Task: estimate the HSE06+D3 result for ordered Bi2Se1.5Te1.5 (space group R3m, #160) ([11-20] axis strained uniaxially by +1.6%).
Answer: a-axis lattice constant 4.251 Å, c-axis length 60.31 Å, crystal density 7.609 g/cm^3, average nearest-neighbor distance 2.997 Å, shortest Bi–neighbor distance in the first coordination shell 2.858 Å and largest Bi–ligand distance in the first coordination shell 3.099 Å

Q: What does r²SCAN+D3(BJ) give for C2N2S2Se (space group Pnma, #62) (at 1 GPa)?
A: The a-axis lattice constant is 9.503 Å, the lattice parameter b is 12.64 Å, the c-axis length is 4.199 Å, the crystal density is 2.569 g/cm^3, the average nearest-neighbor distance is 1.461 Å and the shortest N–neighbor distance in the first coordination shell is 1.163 Å.
Experiment gives C2N2S2Se (Pnma) a = 9.87, b = 13.03, c = 4.44 Å (diffraction, on the paper's own axes).

Q: What does hybrid DFT (HSE06) give for Na2AuGaF6 (space group C2/m, #12) (+0.5% isotropic strain within the (100) plane)?
A: The a-axis lattice constant is 7.081 Å, the lattice parameter b is 8.842 Å, the c-axis length is 5.571 Å, the crystal density is 4.737 g/cm^3, the average nearest-neighbor distance is 1.990 Å and the shortest Na–neighbor distance in the first coordination shell is 2.268 Å.

Task: estimate the DFT-PBEsol result for Mn8P2Sb5As (space group Cm, #8).
Answer: a-axis lattice constant 11.48 Å, lattice parameter b 6.943 Å, c-axis length 8.460 Å, crystal density 7.934 g/cm^3, average nearest-neighbor distance 2.378 Å and interaxial angle β in the conventional cell 132.6 °

Task: estimate the DFT (r2SCAN) result for Pb2SnNb3O9 (space group Cmmm, #65).
Answer: a-axis lattice constant 5.691 Å, lattice parameter b 17.30 Å, c-axis length 4.058 Å, crystal density 7.948 g/cm^3, average nearest-neighbor distance 2.189 Å and shortest Sn–neighbor distance in the first coordination shell 2.846 Å

Q: What does DFT (r2SCAN) give for LaLi3Al2 (space group P6/mmm, #191) ([11-20] axis strained uniaxially by -0.5%)?
A: The a-axis lattice constant is 5.796 Å, the c-axis length is 4.721 Å, the crystal density is 2.668 g/cm^3, the average nearest-neighbor distance is 2.886 Å, the shortest Al–neighbor distance in the first coordination shell is 2.822 Å and the largest Al–ligand distance in the first coordination shell is 3.705 Å.

Task: estimate the hybrid DFT (HSE06) result for C4H7BrINS2 (space group Cc, #9).
Answer: a-axis lattice constant 16.62 Å, lattice parameter b 6.019 Å, c-axis length 13.26 Å, crystal density 2.109 g/cm^3, average nearest-neighbor distance 1.392 Å and interaxial angle β in the conventional cell 126.2 °
When it is measured, a = 15.687, b = 5.807, c = 12.675 Å (293 K, X-ray diffraction, on the paper's own axes).

Task: estimate the DFT (r2SCAN) result for hcp titanium (+1% isotropic strain within the (11-20) plane).
Answer: a-axis lattice constant 2.951 Å, c-axis length 4.687 Å, crystal density 4.539 g/cm^3, average nearest-neighbor distance 2.883 Å, shortest Ti–neighbor distance in the first coordination shell 2.883 Å and largest Ti–ligand distance in the first coordination shell 2.951 Å
When unstrained Ti (hcp, P63/mmc) is measured, a = 2.95, c = 4.69 Å (293 K, derived from rounded cell volume and c/a). When unstrained Ti (hexagonal, P63/mmc) is measured, the density is 4.54 g/cm³.

Task: estimate the DFT (r2SCAN) result for Ru4Cu (space group Immm) (+1.2% biaxial strain in the (001) plane).
Answer: a-axis lattice constant 2.724 Å, lattice parameter b 3.770 Å, c-axis length 13.12 Å, crystal density 11.53 g/cm^3, average nearest-neighbor distance 2.590 Å and shortest Ru–neighbor distance in the first coordination shell 2.560 Å

Q: What does DFT-PBEsol give for Pt3SSe3Te2 (space group Cm, #8) (-1% isotropic strain within the (001) plane)?
A: The a-axis lattice constant is 19.64 Å, the lattice parameter b is 3.788 Å, the c-axis length is 5.067 Å, the crystal density is 9.774 g/cm^3, the average nearest-neighbor distance is 2.506 Å and the shortest S–neighbor distance in the first coordination shell is 2.374 Å.

Q: What does DFT-PBEsol give for K2PuCl6 (space group C2/m, #12)?
A: The a-axis lattice constant is 12.62 Å, the lattice parameter b is 7.158 Å, the c-axis length is 7.363 Å, the crystal density is 3.289 g/cm^3, the average nearest-neighbor distance is 2.691 Å and the interaxial angle β in the conventional cell is 125.7 °.
Experiment gives it b = 7.611 Å (powder X-ray diffraction, on the paper's own axes).

Q: What does DFT (r2SCAN) give for WV2O6 (space group P42/mnm, #136)?
A: The a-axis lattice constant is 4.621 Å, the c-axis length is 8.867 Å, the crystal density is 6.696 g/cm^3, the average nearest-neighbor distance is 1.936 Å, the shortest O–neighbor distance in the first coordination shell is 1.928 Å and the largest O–ligand distance in the first coordination shell is 2.014 Å.
When it is measured, a = 4.629, c = 8.912 Å (trirutile, X-ray powder diffraction) and the density is 6560 kg/m³.